## Li3TcO5 in C2/m, (001) surface
r2SCAN+rVV10 results
ionisation energy: 7.43 eV

## InTiSBr5 in P2/m, No. 10
r2SCAN+rVV10 results
mass density: 4.27 g/cm^3
ΔE vs. competing phases: 21 meV/atom
E_coh per atom: 3.44 eV atom⁻¹

## ThOSe in P4/nmm, (001) surface
r2SCAN results
γ_surf: 0.36 J m⁻²

## Tm6ReO12 in R-3, No. 148
r2SCAN results
volume: 12.8 A^3/atom
lab value: volume 13.15 Å³/atom (diffraction)

## GaHf11N12 in P-6m2, No. 187
r2SCAN results
Wulff-averaged surface energy: 0.87 J m⁻²
relative area of the most exposed facet family in the Wulff construction: 73 %
particle flatness (Wulff model): 5.44
elongation ratio of the Wulff shape: 1
equilibrium crystal shape (ECS) sphericity Ψ: 0.59
5 nm particle formation energy: -1.641 eV atom⁻¹

## H|Ge2Si2|CN with 14.5×10¹² holes per cm²
r2SCAN results
energy-gap Stark shift: 118 meV

## NbPt5Si in P4/mmm, No. 123
r2SCAN results
volume: 15.6 A^3/atom

## Al3Li with 3% Be for Li
PBE results
antiphase boundary energy on the slip plane: 109 mJ/m²
APB energy on the cross-slip plane: 50 mJ/m²
relative change in unit-cell parameter caused by the solute: -0.385 %

## Th2Ge2Sb(001) slab in I4/mmm, No. 139
r2SCAN+rVV10 results
WF: 3.70 eV

## BAs, doped with 10^18.55 cm⁻³ Be, grown at 900 °C with anion share 1
r2SCAN results
remark: an upper limit
log10 of the compensating charge density in cm⁻³: 12

## Na4MgGe2Se6 in C2, No. 5
r2SCAN+rVV10 results
formation energy: -1.04 eV atom⁻¹

## BaNiSi3O9 in P-6c2
r2SCAN results
volume: 12.6 A^3/atom

## LiSiBO4 in C2221, No. 20
r2SCAN results
formation energy: -2.73 eV atom⁻¹

## Pd2SnGe in P21/m, No. 11
r2SCAN results
mass density: 9.37 g/cm^3
ΔE vs. competing phases: 16 meV/atom
E_coh per atom: 4.28 eV atom⁻¹
DOS at EF: 0.30 per eV per atom

## cesium lithium tungstate in Cc, No. 9
G0W0 from r2SCAN results
smallest direct quasiparticle gap from G0W0 on top of r2SCAN: 7.38 eV
energy of the minimum direct gap above Eg in r²SCAN-based G₀W₀: 0.00 eV

## CsSb4O6Cl in P6/mmm, No. 191
HSE06+D3 results
formation energy: -1.38 eV atom⁻¹

## NaBaAl4O6N in P31c, No. 159
r2SCAN results
mass density: 3.88 g/cm^3
E_coh per atom: 5.92 eV atom⁻¹

## La16Cu15HgO15S16F in I-4, No. 82
HSE06 results
total magnetic moment per atom: 0.00 μ_B/atom

## SiO2: α-quartz with 1 N added and 2 O removed, in charge state +1, structure 8e3ef9
r2SCAN results
net change in energy since the start: -1.56 eV

## 10^20.6 cm⁻³ Nb-doped MoSe2 from growth at 1100 °C and anion share 0.7
HSE06 with charged-cell correction results
acceptor binding energy: 0.151 eV

## TbAl2Si2 in P-3m1, No. 164
a learned potential, on slabs that it relaxed and DFT didn't results
area-weighted surface energy of the Wulff shape (MLIP-relaxed slabs, no DFT relaxation): 1.10 J m⁻²
Wulff area fraction of the main facet family from slabs relaxed with a machine-learning potential but not with DFT: 33 %
flatness of the Wulff construction from slabs optimized with a machine-learned interatomic potential and not with DFT: 1.15
elongation of the Wulff construction from slabs optimized with a machine learning interatomic potential but not with DFT: 1
Wulff shape sphericity (MLIP-relaxed slabs, no DFT relaxation): 0.93

## BaCo2Si2(001) slab in I4/mmm, No. 139, spin polarization neglected
PBE results
γ_surf: 0.81 J m⁻²

## Sr3SnS in R-3c
r2SCAN results
total magnetic moment per atom: 0.00 μ_B/atom

## Th3O2N2F2 in P-3m1, No. 164
HSE06 results
computed lowest direct bandgap: 4.03 eV

## copper thiophosphate in I-42m, No. 121
an optimally tuned hybrid with spin-orbit coupling results
computed band gap: 1.63 eV

## Cu on Pd(100) at −2% strain, at 470 K and 0.65 ML/s
PBE results
adatom diffusion barrier on a flat terrace: 0.634 eV
step-down diffusion barrier: 0.487 eV

## Ta5B12 in R-3m, No. 166, spin polarization neglected
r2SCAN results
mass density: 10.78 g/cm^3
E_coh per atom: 7.42 eV atom⁻¹
DOS at EF: 0.121 per eV per atom

## DyAcSi in Pnma, (001) surface
r2SCAN results
WF: 2.78 eV

## Tb2Al3C3H2 in R3m, No. 160
r2SCAN results
volume: 12.3 A^3/atom

## 10^19.3 cm⁻³ Nb-doped MoTe2 from growth at 800 °C and anion share 0.3
HSE06 defect energies with mass action results
log₁₀ of the hole density in cm⁻³: 18.76
solute supersaturation Δμ: -0.768 eV

## SrLaAl4 in Imm2
r2SCAN results
formation energy: -0.37 eV atom⁻¹

## Sc3TaN4 in Pm-3m
r2SCAN results
mass density: 7.04 g/cm^3
ΔE vs. competing phases: 50 meV/atom
E_coh per atom: 6.87 eV atom⁻¹
DOS at EF: 0.20 per eV per atom